Simulation summary

compound & space group & method & average volume per atom [A^3/atom] & experimental value \\
\hline
BiSbS3 & Pmn21 & r²SCAN+D3(BJ) & 24.9 & - \\
epsilon-Ag₃Sn & Pmmn & r²SCAN+SOC & 18.8 & volume 18.49 Å³/atom (diffraction) \\